Computed values

Formula & Space group & experiment & Theory & Bulk modulus B [GPa] \\
\hline
In2S3 & Cc & In2S3 (I41/amd): bulk modulus = 63 GPa (powder, high-pressure X-ray diffraction) & DFT-PBEsol & 23 \\
AlCTiW & P63mc, hexagonal & - & MACE-MPA-0 (machine-learned potential) & 213 \\